- orthorhombic InCuTe2 [Fdd2]: SevenNet-l3i5 (machine-learned potential) V/N 31.2 Å3/atom [lab value: InCuTe2 (I-42d): volume = 29.33 Å³/atom (diffraction)]
- HgGd, thin (110)-oriented layer, ~13 Å thick, outermost Gd replaced by Mn: HSE06 density of states within about 0.2 eV of the Fermi energy 0.426 states/eV per atom, spin polarization around the Fermi energy -10.83 %, largest atomic spin magnetic moment 7.339 Bohr magnetons
- tetragonal Co2GdB2C (100) surface [I4/mmm], 5.3 Å thick film: PBEsol density of states within about 0.2 eV of the Fermi energy 0.627 states/eV per atom, spin polarization around the Fermi energy 4.70 %, largest atomic spin magnetic moment 6.781 Bohr magnetons
- RbGaSbH [P3m1], (11-20) surface, 6.5 Å film: PET-OMAD-S (machine-learned potential) surface formation energy 0.39 J m⁻²
- TaSe2, Sb-on-Ta substitution (Sb_Ta) in a sheet, 1 of 12 replaced: r2SCAN a-axis lattice constant 3.502 Å, thickness d from the bottommost to the topmost atom 3.445 Å, average nearest-neighbor distance at the 6-coordinate dopant site 2.799 Å, areal strain based on area per atom 1.952 %
- orthorhombic BiVO3 (100) surface [Pnma], 8.4 Å thick film: PBEsol total magnetic moment per atom 0.36 μB per atom
- orthorhombic SnCd2O4 [Pbam], Si-on-O substitution (Si_O) (5-fold site), 1 of 16 replaced: PBEsol+D3 (remark: doubtful: the moment doesn't fit the electron count, so bands are partly filled on this k-mesh) net magnetic moment of the simulation cell (spin only) 1.517 Bohr magnetons, largest atomic spin magnetic moment 0.501 Bohr magnetons
- monoclinic NbAlO4 [C2/c], neutral Nb vacancy (V_Nb), periodic cell with 24 atoms: HSE12s (remark: doubtful) calculated largest spacing between adjacent energy levels near the Fermi level 1.087 eV
- orthorhombic ordered In0.5Al0.5P [Pmm2], neutral In vacancy (V_In) (site 3 of 3), periodic cell with 24 atoms: PBEsol (remark: doubtful: the moment doesn't fit the electron count, so bands are partly filled on this k-mesh) net magnetic moment of the simulation cell (spin only) 1.476 Bohr magnetons, largest atomic spin magnetic moment 0.186 Bohr magnetons
- LaFe2Si, (11-20) film, about 8 Å thick (on the ordered crystal's own axes), with Mn for the outermost Fe: PBEsol+DMFT calculated energy gap 0.00 eV
- monoclinic Ge3BiGaTe6 [Cm], neutral Te vacancy (V_Te) (site 1 of 6), periodic cell with 33 atoms: rVV10 density of states within about 0.4 eV of the Fermi energy 0.352 states/eV per atom
- trigonal NiZn2Li3Na3O6 [P31m]: r2SCAN total magnetic moment per atom 0.13 μB per atom
- AlB2-type ZrB2 [P6/mmm], Sb-on-Zr substitution (Sb_Zr), 12.5% Sb doping: HSE06 density of states within about 0.4 eV of the Fermi energy 0.137 states/eV per atom
- BaZnGa2Al [I-4m2], neutral O interstitial, 25-atom cell: HSE06 density of states within about 0.4 eV of the Fermi energy 0.287 states/eV per atom
- tetragonal Li4SO [P4/mmm]: PBEsol ω_max(Γ) of the simulation cell 651.0 1/cm
- tetragonal ordered TaW0.2Mo0.8 [P4/mmm]: r2SCAN formation energy from the elements -0.18 eV per atom